With DFT (r2SCAN), we obtain for I substituting for Se (site 2 of 4) in TaMo4S6Se4 (Cm) (1 in 8) (remark: doubtful: it includes the strain energy of another functional's geometry) a substitution energy of 0.8 eV.

Calculations on the (100) surface of WPt4Cu3 (I4/mmm) (7.8 Å film) with DFT (r2SCAN) yield a work function of 5.1 eV.

Calculations on Zr substituting for La in LaNiO6At (P312) (1 in 6) with DFT (r2SCAN) yield a net spin moment of the cell of 1 μB and a largest spin moment on one atom of 0.194 μB.

Calculations on a neutral missing P atom in HfLaP2 (R-3m) (28 atoms/cell) with MS-PBEl yield a density of states within about 0.4 eV of the Fermi level of 0.377 states/eV per atom.

Calculations on a (100) slab of Ga3Mg4Pt2 (C2/m) (13.6 Å thick film) with MACE-MPA-0 (machine-learned potential) yield a surface energy of 0.8 J/m2.

Calculations on Pb5Sn3Te8 (Cmmm) with optB88-vdW yield a calculated widest gap near the Fermi level of 0.232 eV and a calculated gap between filled and empty levels of 0.232 eV.

With hybrid DFT (HSE06), we obtain for the (001) surface of GeSi3 (Pmmn) (16.4 Å film, hydrogen-capped) a distance between the film's outermost nuclei other than H of 15.04 Å and a shortest distance between two atoms other than H of 2.344 Å.

With DFT (r2SCAN), we obtain for a (100) slab of HfOTi2 (roughly 9 angstroms thick, using the ordered phase's crystallographic axes, outermost titanium atoms replaced by germanium) a calculated band gap of 0.0 eV.

Calculations on a neutral missing Mg atom (site 1 of 2) in CuIrMg2O6 (R3) (40 atoms/cell) with rev-vdW-DF2 yield a density of states within about 0.4 eV of the Fermi level of 0.582 states/eV per atom.

With r2SCAN+D4, we obtain for AlGa4InSb6 (Cm) a formation energy of -0.2 eV/atom.

With PET-MAD-S 1.6 (machine-learned potential), we obtain for the (111) surface of Ra2Sn (Fm-3m) (19.6 Å film) a surface energy of 0.3 J/m2.

Calculations on corundum-type V2O3 (R-3c) with r2SCAN+D3(BJ) yield a volume of 10 Å³/atom. Experiment gives V2O3 (R-3c) a volume of 9.86 Å³/atom (diffraction).

Calculations on a neutral missing Te atom in AgLaS2SrTe (Cmcm) (pure-element reservoirs, 36-atom supercell) with vdW-DF-C09 (remark: doubtful: it includes the strain energy of another functional's geometry) yield a formation energy of 2.4 eV.

With DFT (PBEsol), we obtain for a (100) slab of Al5Mn2V (I4/mmm) (3.8 Å thick film) (remark: doubtful) a mean distance to the nearest neighbour of 2.528 Å, a distance between the film's outermost nuclei of 2.223 Å and a shortest distance between two atoms of 2.492 Å.

Calculations on a Mn substitutional on Ni in CoFeNiO4 (Imma) (1 in every 4 substituted) with hybrid DFT (HSE06) yield a net spin moment of the cell of 27 μB and a largest spin moment on one atom of 3.946 μB.

Calculations on a (110) slab of Mg2N2Zn (I4/mmm) (13.3 Å thick film) with DFT (r2SCAN) yield a surface energy of 0.7 J/m2.

With r2SCAN+SOC, we obtain for Ag7In6 (R-3m) (remark: doubtful) a density of states within about 0.4 eV of the Fermi level of 0.337 states/eV per atom.

Calculations on a neutral missing Zn atom (site 4 of 4) in Mg2S3Se3Zn4 (Cm) (24 atoms/cell) with DFT (PBEsol) yield a mean outward shift of the defect site's first shell of neighbours of -0.050 Å and a largest shift of a host atom of 0.097 Å.

Calculations on a (100) slab of Ca2Mg5Y (I4/mmm) (5.3 Å thick film) with DFT (r2SCAN) yield a mean distance to the nearest neighbour of 3.109 Å, a distance between the film's outermost nuclei of 2.905 Å and a shortest distance between two atoms of 2.985 Å.

With DFT (r2SCAN), we obtain for a (001) slab of P2Pt5 (C2/c) (7.3 Å thick film) a surface energy of 1.4 J/m2.

Calculations on a (100) slab of GaRhV2 (I4/mmm) (6.2 Å thick film) with DFT (r2SCAN) yield a mean distance to the nearest neighbour of 2.501 Å, a distance between the film's outermost nuclei of 4.343 Å and a shortest distance between two atoms of 2.434 Å.

With mBEEF, we obtain for a nanosheet of CdS3Sn2 (Imm2) (layer count 2) an ionization potential of 4.7 eV.

With DFT (LDA), we obtain for a P substitutional on Te in Cu3Se2Te2V (Cmm2) (1 in every 8 substituted) (remark: doubtful: it includes the strain energy of another functional's geometry) a substitution energy of 0.5 eV.

With DFT (r2SCAN), we obtain for IrMo2ReTa4 (Pmmm) a mean distance from Re to its 8 nearest neighbours of 2.758 Å.

With DFT (r2SCAN), we obtain for an As substitutional on Sb (5-fold site) in Cu2LaSb2 (Cmme) (1 in every 12 substituted) a substitution energy of -0.3 eV.

With DFT (PBEsol), we obtain for Y substituting for La (site 1 of 2) in La6Sb5Se (C2/m) (1 in 18) a substitution energy of 0.2 eV.

With DFT (r2SCAN), we obtain for a neutral missing Pd atom (site 1 of 4) in Ca2MnPd9 (P4/mmm) (24 atoms/cell) a mean outward shift of the defect site's first shell of neighbours of -0.066 Å and a largest shift of a host atom of 0.100 Å.

With hybrid DFT (HSE06), we obtain for a (100) slab of Ga3V5 (I-4m2) (5.5 Å thick film) a density of states within about 0.2 eV of the Fermi level of 0.640 states/eV per atom.

With MACE-MPA-0 (machine-learned potential), we obtain for a neutral missing La atom in CoH6LaSr (F-43m) (pure-element reservoirs, 36-atom supercell) a formation energy of 1.2 eV.

Calculations on Hf2N6NbZr3 (P4mm) with PET-OMat-S (machine-learned potential) yield a shear modulus (Hill average) of 128.7 GPa, a Young's modulus (Hill average) of 330.2 GPa, an elastic constant C11 of 429.4 GPa, an elastic constant C12 of 224.3 GPa, an elastic constant C13 of 120.2 GPa and an elastic constant C33 of 500.4 GPa.

Calculations on a Sn substitutional on Ga in GaPtV6 (Pm-3) (1 in every 4 substituted) with DFT (PBEsol) yield a density of states within about 0.4 eV of the Fermi level of 1.221 states/eV per atom.

Calculations on a neutral Sb-on-Ti antisite defect in As2Sb2TiZr3 (P3m1) (32 atoms/cell) with hybrid DFT (HSE06) yield a density of states within about 0.4 eV of the Fermi level of 0.314 states/eV per atom.